Computed values

- NbP (I4_1md, #109), (110) face, 5.9 Å thick layer: PET-OMat-S (machine-learned potential) surface energy γ 2.12 J/m²
- ZrTi4N5 (I4/m): GGA-PBEsol DOS near EF (about ±0.4 eV) 0.418 states/eV per atom
- InP, film, in (110) orientation,, ≈8 Å thick, P → N substitution at the outermost P sites: BLYP calculated smallest direct gap 0.226 eV
- nitratine (NaNO3), point defect Hg_Na, 1 of 8 replaced: PBE+D3 (remark: doubtful: it includes the strain energy of another functional's geometry) substitution energy E_sub 4.01 eV
- wurtzite BeO (P63mc), neutral O interstitial, under +2.4% of biaxial strain in the (0001) plane, 36-atom cell: HSE06@PBE calculated largest energy gap near the Fermi level 8.198 eV, calculated highest occupied to lowest unoccupied eigenvalue gap 8.198 eV [experiment: undoped BeO (wurtzite, P63mc): band gap = 10.6 eV]
- ordered Ge0.5Si0.5C (I-42d, #122): GGA-PBE average volume per atom 11.3 Å³/atom
- GaAl2N3 (Cmc21), neutral N-on-Al antisite (site 2 of 2), 24-atom cell, from the pure elements: MACE-MPA-0 (machine-learned potential) formation enthalpy 9.13 eV
- beta-CsCrCl3, (100) face, 6.2 Å thick layer: r²SCAN (remark: not the ground state) ⟨dNN⟩ 2.621 Å, slab thickness between the outermost nuclei 4.014 Å, shortest interatomic distance d_min 2.374 Å
- B2NP (R3m, #160), (11-20) face, 7.3 Å thick layer: LDA (remark: doubtful: it includes the strain energy of another functional's geometry) surface energy γ 0.91 J/m²
- Ga2Al2N3As (Cm, #8), (010) face, 8.4 Å thick layer: GGA-PBE surface energy γ 0.44 J/m²
- ordered Cd0.4Zn0.6S (Cm, #8): HSE06 calculated largest energy gap near the Fermi level 2.640 eV, calculated highest occupied to lowest unoccupied eigenvalue gap 2.640 eV
- Cd3HgZnTe5 (P1, #1): GGA-PBEsol directional harmonic mean hole mass ⟨1/mh*⟩⁻¹ 0.095 m0, mixing enthalpy with respect to Cm Cd4ZnTe5 and Cm Hg4ZnTe5 2.040 meV/atom
- ZrFe6Si6 (P6/mmm, #191): GGA-PBEsol (remark: not the ground state) DOS near EF (about ±0.4 eV) 0.859 states/eV per atom, spin polarization around the Fermi energy -44.19 %, largest local magnetic moment (spin contribution) 1.202 Bohr magnetons
- Cu2Al3, film, in (0001) orientation,, ≈10 Å thick, Al → Ta substitution at the outermost Al sites: GGA-PBEsol spin polarization around the Fermi energy 15.68 %, largest local magnetic moment (spin contribution) 0.506 Bohr magnetons
- Fe2Ni3 (C2/m, #12): GGA-PBEsol DOS near EF (about ±0.2 eV) 0.927 states/eV per atom, spin polarization around the Fermi energy -63.83 %, largest local magnetic moment (spin contribution) 2.574 Bohr magnetons
- ordered AlSe0.5S0.5, point defect V_Se^{0} in a sheet, pure-element reservoirs, 36-atom supercell: GGA-PBEsol formation enthalpy 2.69 eV